When LaPt3Ge [P4mm, no. 99] is calculated with OFR2, the volume is 19.0 Å³ per atom.
When Ti3AuIn2 [P4/mmm, no. 123] ((001)-plane biaxial strain: -3%) is calculated with r²SCAN, the volume is 17.8 Å³ per atom.
We ran r²SCAN on InGaSb2 [P-4m2, no. 115] and found that its volume is 25.9 Å³ per atom.
When Ta2IrO6 [P-3m1, no. 164] is calculated with GGA-PBEsol, the volume is 10.3 Å³ per atom.
We ran PET-OMat-S (machine-learned potential) on Pt5Pd [P4/mmm] and found that its volume is 15.6 Å³ per atom.
We ran PET-OMAD-S+D3(BJ) (machine-learned potential) on CBrN [P4/nmm, no. 129] (external pressure of 1 GPa) and found that its volume is 19.3 Å³ per atom.
We ran HISS on CuAuBiSn2 [P3m1, no. 156] and found that its volume is 23.4 Å³ per atom.
When Li2PbSi [F-43m, no. 216] is calculated with rSCAN, the volume is 20.6 Å³ per atom.
We ran GGA-PBEsol on Pt5Ni3 [R-3m, no. 166] and found that its volume is 13.6 Å³ per atom.
When kesterite CZTSe (-3% uniaxial deformation along [100]) is calculated with r²SCAN, the volume is 23.0 Å³ per atom. In the lab, unstrained Cu2ZnSnSe4 (I-42m) shows a volume of 22.93 Å³/atom (diffraction).
We ran GGA-PBEsol on Ti3MoCo2Si2Ge [Pm] and found that its volume is 13.5 Å³ per atom.
We ran HSEsol on Mg3La2O6 [R3m, no. 160] and found that its volume is 14.9 Å³ per atom.
We ran r²SCAN on CsScS2 [P63/mmc, no. 194] and found that its volume is 25.9 Å³ per atom.
We ran r²SCAN on SnSi7C2Ge6 [R3m, no. 160] and found that its volume is 19.2 Å³ per atom.
We ran DFT-LDA on MgHgZnSe3 [Imm2, no. 44] and found that its volume is 25.4 Å³ per atom.
We ran WC on Cs2LiMnI6 [P-3m1] and found that its volume is 36.0 Å³ per atom.
We ran PET-OMAD-S (machine-learned potential) on Zr4GaSi [I422] (at 6 GPa) and found that its volume is 18.3 Å³ per atom.
When Li2CaNb2O7 [I4/mmm, no. 139] is calculated with GGA-PBEsol, the volume is 11.5 Å³ per atom.
When CuGe2As3 [Cc, no. 9] is calculated with MACE-MPA-0 (machine-learned potential), the volume is 22.5 Å³ per atom.
We ran GGA-PBEsol on WMnPd4 [P4/mmm, no. 123] (remark: not the ground state) and found that its volume is 14.5 Å³ per atom.
When antimony selenobromide [P3m1, no. 156] is calculated with vdW-DF3-opt2, the volume is 29.7 Å³ per atom.
When Cs2PdZnBr6 [I4/mmm] is calculated with HSE, the volume is 34.6 Å³ per atom.
We ran MS-PBEl on Ba2SrRuO6 [Fm-3m, no. 225] and found that its volume is 16.0 Å³ per atom.
We ran GGA-PBEsol on copper indium diselenide [C2/m, no. 12] (P2/m chemical order, 50% hetero-pairs) and found that its volume is 19.6 Å³ per atom. Measurements on CuInSe2 (I-42d) find a volume of 24.29 Å³/atom (diffraction).
We ran GGA-PBEsol on Ti3O [R32, no. 155] and found that its volume is 13.3 Å³ per atom. In the lab, Ti3O (P-31c) shows a volume of 13.72 Å³/atom (diffraction).
We ran r²SCAN on CaYCo [Cmcm, no. 63] (alternating spin-up and spin-down (001) planes) and found that its volume is 27.9 Å³ per atom.
We ran SevenNet-l3i5 (machine-learned potential) on Ba3SrZn3Cl14 [P31m, no. 157] and found that its volume is 26.6 Å³ per atom.
We ran r²SCAN on TaAg [Cmme, no. 67] and found that its volume is 17.6 Å³ per atom.
We ran r²SCAN on La2SiO5 [C2/c] (-1.5% biaxial strain in the (001) plane) and found that its volume is 15.9 Å³ per atom.
We ran HSE on Ti4MoGeSi2 [Imm2, no. 44] ((001)-plane biaxial strain: +2.4%) and found that its volume is 15.3 Å³ per atom.
We ran MACE-MPA-0 (machine-learned potential) on Ga5N2P2As [Imm2] (-2% uniaxial strain along [010]) and found that its volume is 17.2 Å³ per atom.
We ran MACE-MPA-0 (machine-learned potential) on ZrPtSi [Pnma, no. 62] (+1.2% uniaxial deformation along [100]) and found that its volume is 16.7 Å³ per atom. Experiment gives unstrained ZrPtSi (Pnma) a volume of 16.17 Å³/atom (295 K, diffraction).